crystal & space group & system & method & remark & volume [Å³ per atom] & observed \\
\hline
sodium silver fluoride (NaAgF$_2$) & R-3m, no. 166 & - & PET-MAD-S 1.6+D3(BJ) (machine-learned potential) & - & 14.7 & - \\
mercury zinc sulfide (HgZn$_4$S$_5$) & I-4m2, no. 119 & - & r²SCAN+D4 & - & 20.5 & - \\
barium zinc bismuth phosphide (Ba$_4$Zn$_2$Bi$_3$P) & Cm, no. 8 & - & DFT-r2SCAN & - & 35.7 & - \\
InSbO4 & F-43m & - & DFT-HSE06 & - & 29.0 & - \\
La-Co-Cu compound LaCo$_3$Cu$_2$ & P6/mmm, no. 191 & - & DFT-PBEsol & - & 14.2 & - \\
potassium lithium mercury fluoride (KLiHgF$_6$) & P312, no. 149 & - & DFT-r2SCAN & - & 16.1 & - \\
Mg-Cd-Zn compound Mg$_6$CdZn & I4/mmm, no. 139 & - & PET-OMat-S (machine-learned potential) & - & 21.4 & - \\
TeS2 & C2 & - & r²SCAN+D3(BJ) & doubtful: it relaxed to a cell whose proportions differ from the given one's by over 8% & 27.1 & - \\
chalcopyrite MgGeP$_2$ & - & - & MACE-MPA-0 (machine-learned potential) & - & 22.3 & - \\
MnCoPtNi & Pmmm & +0.75% biaxial strain in the (001) plane & optB86b-vdW & - & 12.2 & - \\
Ta-Pt-Cu compound Ta$_3$Pt$_4$Cu & Pmmm, no. 47 & - & r²SCAN+SOC & - & 15.5 & - \\
Mg2Si & Fm-3m & +2.4% uniaxial strain along [001] & PET-OMAD-S (machine-learned potential) & - & 21.4 & unstrained Mg2Si (Fm-3m): volume 21.34 Å³/atom (diffraction) \\